DFT results

1. sinoite (Si2N2O), B-on-Si substitution (B_{Si}), on 1 of 12 sublattice sites: r2SCAN net spin magnetic moment per cell 1 μB, maximum atom-resolved spin moment 0.281 μB
2. rhombohedral Y2ScAlN4 (No. 160): PBEsol (remark: without LO-TO splitting) highest-frequency Γ mode without LO–TO splitting 637 cm-1
3. HfTi3O8 (Cmmm), neutral O vacancy (site 1 of 3), 24-atom cell, from the pure elements: PBEsol formation enthalpy 4.8 eV
4. monoclinic WMoP2As2 (No. 8): LDA (remark: doubtful: it includes the strain energy of another functional's geometry) formation energy per atom -0.3 eV atom⁻¹
5. L12 NbZn3 (No. 221), neutral missing Nb atom (v_{Nb}), Zn-rich environment, 32 atoms per supercell: SCAN (remark: doubtful: it includes the strain energy of another functional's geometry) formation enthalpy 1.6 eV
6. CeFeCoP2 (I-4m2): PET-OMat-S (machine-learned potential) frequency of the lowest Γ-point optical mode (negative values denote imaginary frequencies) 120.9 cm-1
7. monoclinic Hf4SSe6Te (No. 6), neutral interstitial Te (Te_{i}), 24-atom supercell, referenced to the pure elements: LDA (remark: doubtful: it includes the strain energy of another functional's geometry) formation enthalpy 2.4 eV
8. layered Li2MnO3 (C2/m): revPBE calculated maximum bandgap in the neighbourhood of the Fermi energy 2.014 eV, calculated gap between the highest occupied and lowest unoccupied levels 2.014 eV; vs observed: optical gap 2.03 eV (roughly, at an unstated temperature, from the optical absorption edge)